At the DFT (r2SCAN) level, Ni5Al3 intermetallic in P3m1, no. 156 shows a bulk modulus of 159 GPa.
According to DFT (r2SCAN), Sc3TaCo4 in P4/mmm (+2% biaxial strain in the (001) plane) has a strain normal to the (001) plane of -2.222 %.
At the SevenNet-l3i5 (machine-learned potential) level, scandium carbide (Sc4C3) in I-43d, no. 220 ((110) plane strained biaxially by -2.4%) shows a volume of 13.1 Å³/atom.
According to DFT-PBEsol, Mn3Al2Sn intermetallic in Cmmm, no. 65 has a lowest optical phonon at the zone centre (negative if imaginary) of 150.9 cm⁻¹.
According to DFT-PBEsol, TaWCo6 in Pmm2 (-1% biaxial strain in the (001) plane) has a magnetic moment of 0.29 μB/atom.
According to DFT-PBEsol, RuNiAl in P3m1 (on the lattice of CoNiAl) has a mean distance to the nearest neighbour of 2.449 Å and a mean distance from the Ru site to its 12 nearest neighbours of 2.575 Å.
According to MACE-MPA-0 (machine-learned potential), Ta3WB3 in R3m has a volume of 12.8 Å³/atom.
According to HSE03, Au7Co intermetallic in Fm-3m, no. 225 (remark: not the ground state) has a bulk modulus of 144 GPa.
At the DFT-PBEsol level, Au7Cu intermetallic in I4/mmm, no. 139 (remark: without LO-TO splitting) shows a highest zone-center phonon of 162 cm-1.
According to rVV10, C4F6 in R-3m, no. 166 (pressure: 6 GPa) has a theoretical band gap of 5.45 eV.
According to hybrid DFT (HSE06), delafossite LaCuO2 in R-3m has a lattice constant a of 3.835 Å, a lattice constant c of 17.04 Å, a density of 5.383 g/cm³, a mean distance to the nearest neighbour of 1.967 Å, a shortest distance from Cu to its first shell of neighbours of 1.808 Å and a longest distance from Cu to its first shell of neighbours of 1.808 Å. As measured, it has a = 3.833, c = 17.092 Å (delafossite).
At the rev-vdW-DF2 level, CdClI in P21/m, no. 11 (+2.4% uniaxial deformation along [001]) shows a theoretical smallest direct gap of 2.103 eV.
According to PBEsol+D3(BJ), half-Heusler CuMgSb ((001) plane strained biaxially by -1.5%) has a density of states within about 0.2 eV of the Fermi level of 0.129 states/eV per atom and an energy relative to the unstrained cell of 4.387 meV/atom.
At the PET-OMat-S (machine-learned potential) level, Ca2SbH in P4/nmm, no. 129 shows a lowest optical phonon at the zone centre (negative if imaginary) of 67.55 cm⁻¹.
At the DFT-PBEsol level, davemaoite (CaSiO3) in Pm-3m, no. 221 (pressure: 6 GPa) shows an electron effective mass of 0.40 m_e.
At the HSE06+D3(BJ) level, Zr4S2Se5Te in P3m1, no. 156 ((0001) plane strained biaxially by +0.75%) shows a theoretical band gap of 0.00 eV.
According to DFT-PBEsol, Ga2AlIn3N3Sb3 in P31m, no. 157 (remark: without LO-TO splitting) has a highest zone-center phonon of 682 cm-1.
According to rev-vdW-DF2, Sc2S2Se in R-3m, no. 166 has a volume of 22.2 Å³/atom.
According to DFT (LDA), C4H10Br2CuN10 in P-1, no. 2 (pressure: 8 GPa) (remark: doubtful) has an electron effective mass of 3.26 m_e.
At the MACE-MPA-0+D3(BJ) (machine-learned potential) level, ordered GaSe0.75S0.25 in P63mc, no. 186 (+1.2% uniaxial deformation along [1-100]) shows a volume of 24.2 Å³/atom.
According to vdW-DF3-opt2, tin selenide (SnSe2) in R-3m, no. 166 has a volume of 26.8 Å³/atom. In the lab, SnSe2 (P-3m1) shows a volume of 25.64 Å³/atom (diffraction).
According to PBE0, Zn2Cd4Se5Te in P3m1, no. 156 has a theoretical smallest direct gap of 1.409 eV.
At the DFT-PBEsol level, Ir2Ru5Si2Ge2 in P3m1, no. 156 shows a magnetic moment of 0.12 μB/atom.
At the MACE-MPA-0+D3(BJ) (machine-learned potential) level, Ba2LaRuO6 in R-3 (+2% uniaxial strain along [0001]) shows an energy relative to the unstrained cell of 1.913 meV/atom and a uniaxial stress, positive in tension of 1.852 GPa.